{"formula": "MoCa2O5", "sg": "#5", "xc": "PBEsol", "volume [Å³/atom]": 15}
{"formula": "GaBr2I", "sg": "#12", "case": "P = 2 GPa", "xc": "PET-OMat-S+D3(BJ) (machine-learned potential)", "volume [Å³/atom]": 32}
{"formula": "Al2CdO4", "sg": "#74", "case": "+4.5% (001) biaxial strain", "xc": "PBEsol", "volume [Å³/atom]": 11}
{"formula": "AlRhH6", "sg": "R-3m", "xc": "PET-OMat-S (machine-learned potential)", "volume [Å³/atom]": 7}
{"formula": "ordered Ga0.5Al0.5As", "sg": "#8", "xc": "MACE-MPA-0 (machine-learned potential)", "volume [Å³/atom]": 24}
{"formula": "Ca3P2", "sg": "#194", "xc": "PBEsol", "volume [Å³/atom]": 30}
{"formula": "MnGaAl3", "sg": "Imma", "case": "spins alternating (110) planes", "xc": "PBEsol", "volume [Å³/atom]": 15}
{"formula": "Pd6Ba2SiAs", "sg": "#166", "xc": "r2SCAN", "volume [Å³/atom]": 21}
{"formula": "PdSr3Ca", "sg": "#107", "xc": "PET-MAD-S 1.6 (machine-learned potential)", "volume [Å³/atom]": 44}
{"formula": "ordered Mg0.5Zn0.25Cd0.25Se0.25Te0.75", "sg": "#6", "xc": "HSE06", "volume [Å³/atom]": 31}
{"formula": "BiIn2Pd6Sb", "sg": "#187", "xc": "r2SCAN", "volume [Å³/atom]": 19}
{"formula": "Ga2CuHf6", "sg": "#189", "case": "P = 8 GPa", "xc": "PBEsol", "volume [Å³/atom]": 18}
{"formula": "ordered In0.5Ga0.25Al0.25N", "sg": "#38", "case": "uniaxially strained by +0.5% along [100]", "xc": "revTPSS", "volume [Å³/atom]": 13}
{"formula": "gamma-InSe", "sg": "#160", "case": "uniaxially strained by +1% along [1-100]", "xc": "HSE06+D3", "volume [Å³/atom]": 30}
{"formula": "Ti2HfSiO8", "sg": "#59", "xc": "MACE-MPA-0 (machine-learned potential)", "volume [Å³/atom]": 10}
{"formula": "GaNiTi4N2", "sg": "#187", "case": "uniaxially strained by -0.5% along [1-100]", "xc": "PBEsol", "volume [Å³/atom]": 12}
{"formula": "CS2", "sg": "P42/mnm", "case": "+0.75% biaxial strain in the (001) plane", "xc": "r2SCAN+rVV10", "volume [Å³/atom]": 26}
{"formula": "Ba2AuNiSb2", "sg": "P-6m2", "xc": "MACE-MPA-0 (machine-learned potential)", "volume [Å³/atom]": 30}
{"formula": "Ba2Cu3P3", "sg": "Immm", "xc": "PBEsol", "volume [Å³/atom]": 19}
{"formula": "α-Sn4Ir", "experimental value": "Sn4Ir (I41/acd): volume 22.66 Å³/atom (diffraction)", "xc": "HSE06", "volume [Å³/atom]": 23}
{"formula": "Zr2Ti5C3N4", "sg": "R3m", "case": "+1.2% biaxial strain in the (0001) plane", "xc": "PET-OMat-S (machine-learned potential)", "volume [Å³/atom]": 11}
{"formula": "InRuMg", "sg": "#38", "xc": "PET-MAD-S 1.6 (machine-learned potential)", "volume [Å³/atom]": 17}
{"formula": "GaAuNa2F6", "sg": "#12", "case": "+1% (100) biaxial strain", "xc": "r2SCAN", "volume [Å³/atom]": 14}
{"formula": "PtCo5MoTa", "sg": "#5", "xc": "EAM (force field)", "volume [Å³/atom]": 13}
{"formula": "AlCuAg2Se4", "sg": "#82", "xc": "PET-MAD-S 1.6 (machine-learned potential)", "volume [Å³/atom]": 24}
{"formula": "ordered Ga0.5In0.5As", "sg": "#26", "xc": "HSE06", "volume [Å³/atom]": 26}
{"formula": "Ir4RuMn", "sg": "#10", "xc": "PET-OMat-S (machine-learned potential)", "volume [Å³/atom]": 14}
{"formula": "Fe4Mo3NbTi4", "sg": "#10", "case": "P = 8 GPa", "xc": "PET-MAD-S 1.6 (machine-learned potential)", "volume [Å³/atom]": 14}
{"formula": "ScTa5", "sg": "Cmmm", "case": "at 1 GPa", "xc": "r2SCAN", "volume [Å³/atom]": 19}
{"formula": "C6H4F4Br2P2", "sg": "#2", "case": "P = 1.5 GPa", "xc": "HSE06+D3", "volume [Å³/atom]": 14}
{"formula": "C5H5Cl3Zr", "sg": "#11", "case": "P = 1.5 GPa", "xc": "r2SCAN+D3(BJ)", "volume [Å³/atom]": 13}
{"formula": "CdPdMnTi", "sg": "#47", "case": "-1.5% (010) biaxial strain", "xc": "PBEsol", "remark": "doubtful", "volume [Å³/atom]": 15}